Calculated properties

MgAu<sub>2</sub>Al (P6<sub>3</sub>/mmc), ε = -3% along [0001], all other strain components zero | MACE-MPA-0 (machine-learned potential) | elastic strain energy 7.827 meV atom⁻¹ | uniaxial tensile stress (negative in compression) -4.903 GPa
NaLiNb2O6 (R3) | PBEsol | formation energy per atom -2.60 eV per atom
cubic HfO<sub>2</sub>, under 4 GPa | PBEsol | mean atomic volume 10.5 Å^3/atom; vs observed: HfO2 (Fm-3m) at ambient pressure: volume 11.15 Å³/atom (diffraction)
SnSi<sub>5</sub>C<sub>6</sub> (P3m1), under biaxial strain of -3% in the (0001) plane | GFN1-xTB (tight binding) | computed minimum direct energy gap 2.529 eV
rutile TiO<sub>2</sub>, uniaxial [001] strain of -2.4% | r2SCAN | hole eff. mass (directional harmonic avg.) 4.486 m0 | elastic strain energy 8.038 meV atom⁻¹ | uniaxial tensile stress (negative in compression) -10.47 GPa; vs observed: unstrained TiO2 (anatase, I41/amd): hole mass 0.8 m_e
Zn<sub>2</sub>HgTe<sub>3</sub> (Imm2) | PBE | crystal density 6.225 g/cc | average nearest-neighbour interatomic distance 2.708 Å | a 4.470 Å | unit-cell parameter b 13.42 Å | unit-cell edge length c 6.353 Å | average Zn-site bond length (4 nearest neighbors) 2.686 Å
Sr<sub>2</sub>ZrTiO<sub>6</sub> (P4/mmm) | PBE | crystal density 5.099 g/cc | average nearest-neighbour interatomic distance 2.164 Å | a 5.721 Å | unit-cell edge length c 4.082 Å | average Sr-site bond length (12 nearest neighbors) 2.870 Å
ZrNCl, two-dimensional (2D) nanosheet, uniaxial strain ε<sub>yy</sub> = +1.5%, y in-plane and ⊥ shortest lattice vector | PBEsol (remark: without LO-TO splitting) | maximum zone-center phonon frequency (no LO-TO splitting) 658 1/cm